[r2SCAN] BiSbS2Cl2 in Pmc21: volume = 27.0 Å³/atom
[r2SCAN] Mg2SnS4 in Pmn21: volume = 25.4 Å³/atom
[r²SCAN+rVV10] NaI in Fm-3m: volume = 32.7 Å³/atom; vs experimental value: volume = 33.90 Å³/atom (diffraction)
[r2SCAN] Ba2HfO4 in I4/mmm: volume = 16.7 Å³/atom
[r²SCAN+rVV10] RaBaBr₄ in P2₁/m, No. 11: volume = 34.8 Å³/atom
[PBE] OsIr₃Be₄ in Cmmm, No. 65: volume = 11.0 Å³/atom
[PBE] BiSF in P2₁3, No. 198: volume = 21.6 Å³/atom
[LAK] K2SrP6 in P6/mmm: volume = 28.8 Å³/atom
[PBE] LiMgPdH₆ in F4̄3m, No. 216: volume = 8.0 Å³/atom
[r²SCAN+U] Sm₂FeMoO₆ in P2₁/c, No. 14: volume = 12.3 Å³/atom
[r2SCAN] TiFe2Ir in F-43m: volume = 13.4 Å³/atom
[r²SCAN+U] magnesium metavanadate in C2, No. 5: volume = 22.4 Å³/atom; vs experimental value: MgV2O6 (C2/m): volume = 11.28 Å³/atom (diffraction)
[r2SCAN] strontium digermanide in P3̄m1, No. 164: volume = 25.4 Å³/atom; vs experimental value: volume = 25.11 Å³/atom (diffraction)
[r2SCAN] NaLiO in P4/nmm, No. 129: volume = 9.9 Å³/atom
[r²SCAN+rVV10] CsNdS₂ in P6₃/mmc, No. 194: volume = 30.8 Å³/atom
[r2SCAN] PbAuF₈ in C2/m, No. 12: volume = 14.6 Å³/atom
[r2SCAN] CrMoO₄ in P4̄2₁m, No. 113: volume = 10.6 Å³/atom
[r2SCAN] TiRhGa in P6₃/mmc, No. 194: volume = 14.7 Å³/atom
[PBE] sodium triborate in Fdd2, No. 43: volume = 14.0 Å³/atom; vs experimental value: NaB3O5 (P21/c): volume = 11.12 Å³/atom (diffraction)
[r²SCAN+rVV10] Sr₂SbI in P6₃/mmc, No. 194: volume = 39.5 Å³/atom
[HSE06] rubidium hexafluorotantalate(V) in R3̄, No. 148: volume = 17.9 Å³/atom
[r2SCAN] Na2Mn2OSe2 in I4/mmm: volume = 18.4 Å³/atom
[r2SCAN] KSbTeO₆ in Imma, No. 74: volume = 14.5 Å³/atom
[PBE] Ni₅Co₄S₈ in F4̄3m, No. 216: volume = 14.6 Å³/atom
[r2SCAN] GdZrTc₄ in P3̄m1, No. 164: volume = 17.7 Å³/atom
[r²SCAN+rVV10] HfBO in P3̄m1, No. 164: volume = 11.8 Å³/atom
[r²SCAN+rVV10] BaCrAs in P4/nmm, No. 129: volume = 25.5 Å³/atom
[r2SCAN] Cu₂CdSiS₄ in Pmn2₁, No. 31: volume = 19.1 Å³/atom; vs experimental value: volume = 19.24 Å³/atom (diffraction)
[r2SCAN] ZrBeSi in P6̄m2, No. 187: volume = 14.6 Å³/atom
[r2SCAN] SrPd2AuAl2 in Cmmm: volume = 19.1 Å³/atom
[r2SCAN] NaCu₃TiS₄ in P4̄3m, No. 215: volume = 19.7 Å³/atom
[HSEsol] CuScS2 in P3m1: volume = 17.8 Å³/atom; vs experimental value: volume = 18.40 Å³/atom (diffraction)